DFT-r2SCAN predicts that KHO (space group Cmc21) has a static permittivity of 7.7. DFT-PBEsol gives Cu₂GaBTe₄ (space group I-4) (uniaxially strained by +1% along [100], zero transverse strain) (remark: doubtful) a static permittivity of 14.5. r2SCAN+D3(BJ) predicts that LiYS2 (space group I41/amd) has a static permittivity of 19.6. DFT-PBEsol gives Cs₂OsO₂F₄ (space group C2/m) (-1.2% uniaxial strain parallel to [001]) (remark: doubtful) a static permittivity of 8.5. DFT-r2SCAN gives Ba₂MgS₂Br₂ (space group I4/mmm) (+1% (100) biaxial strain) a static permittivity of 14.3. DFT-r2SCAN gives CsKBrI (space group R3m) (uniaxially strained by +2% along [0001], zero transverse strain) a static permittivity of 5.4. DFT-r2SCAN predicts that LaBi₂O₄Br (space group P4/mmm) (+0.8% uniaxial strain parallel to [100]) has a static permittivity of 34.4. DFT-PBEsol gives Sc₂SiGeO₇ (space group Cm) a static permittivity of 11.7. DFT-r2SCAN predicts that ZrTi₂Ni₃Si₃ (space group P3m1) (remark: doubtful) has a static permittivity of 25.3. DFT-r2SCAN predicts that YGa₄AlN₆ (space group P3m1) has a static permittivity of 11.1. DFT-PBEsol gives AlNbO₄ (aluminum orthoniobate) (space group P2/c) a static permittivity of 22.6. In the lab, AlNbO4 (C2/m) shows a static permittivity of 12 (ceramic, microwave frequency). DFT (LDA) predicts that altaite (lead monotelluride) (remark: doubtful) has a static permittivity of 154.5. In experiments on it, the static permittivity is 412 (300 K, bulk). DFT-PBEsol gives KAgCu₂Br₄ (space group I222) a static permittivity of 8.2. DFT-PBEsol predicts that CdMg₃Te₄ (space group Pmm2) has a static permittivity of 8.7. DFT-r2SCAN gives Li₂TlPO₄ (space group I-42m) a static permittivity of 13.0. DFT-r2SCAN gives BaCdF₄ (space group Cmc2₁) a static permittivity of 10.1. DFT-r2SCAN predicts that MgCdZnMoO6 (space group R3) has a static permittivity of 24.2. DFT-PBEsol predicts that BeZn2STeSe (space group C2) has a static permittivity of 10.1. DFT-r2SCAN gives RbCsAuBi (space group Ama2) (remark: doubtful) a static permittivity of 12.2. DFT-PBEsol gives KTlS₂ (space group P-6m2) a static permittivity of 11.2. DFT-r2SCAN predicts that Cs₂KLa₃Se₆ (space group C2/m) has a static permittivity of 12.5. BLYP gives Cs₂GaCl₅ (space group I4mm) a static permittivity of 7.3. r2SCAN+D3(BJ) gives LaHfNO2 (space group I212121) a static permittivity of 41.4. In the lab, LaHfNO2 (Pnma) shows a static permittivity of 30. r2SCAN+D3(BJ)-ATM gives RbCuO (space group I4/mmm) a static permittivity of 6.4.